Q: What does DFT-r2SCAN give for Mn3N (space group #187)?
A: The volume is 9.0 Å³/atom.

Task: estimate the DFT-r2SCAN result for BaNbRhAs2 (space group #119).
Answer: volume 22.8 Å³/atom

Q: What does DFT-HSE06 give for La3AlO (space group #123)?
A: The volume is 25.0 Å³/atom.

Task: estimate the DFT-HSE06 result for CaAgAs (space group #139).
Answer: volume 22.5 Å³/atom
Experiment gives CaAgAs (P-62m) a volume of 21.32 Å³/atom (diffraction).

Task: estimate the DFT-r2SCAN result for CdGeBr6 (space group R-3).
Answer: volume 28.3 Å³/atom

Task: estimate the DFT-r2SCAN result for KNa2CaH5 (space group #71).
Answer: volume 17.1 Å³/atom

Task: estimate the DFT-PBEsol result for MnPd3O6 (space group Cmmm).
Answer: volume 10.9 Å³/atom

Q: What does optB88-vdW give for CuPd2Al4 (space group #65)?
A: The volume is 15.6 Å³/atom.

Q: What does vdW-DF3-opt2 give for CdHgS2 (space group #122)?
A: The volume is 25.9 Å³/atom.

Task: estimate the HSE06+D3(BJ) result for ScSeCl (space group #186).
Answer: volume 23.6 Å³/atom

Task: estimate the DFT-HSE06 result for cadmium oxide (space group #160).
Answer: volume 16.3 Å³/atom
Experiment gives CdO (Fm-3m) a volume of 12.94 Å³/atom (diffraction).

Task: estimate the HISS+SOC result for In7PAs6 (space group #160) (8 GPa).
Answer: volume 24.9 Å³/atom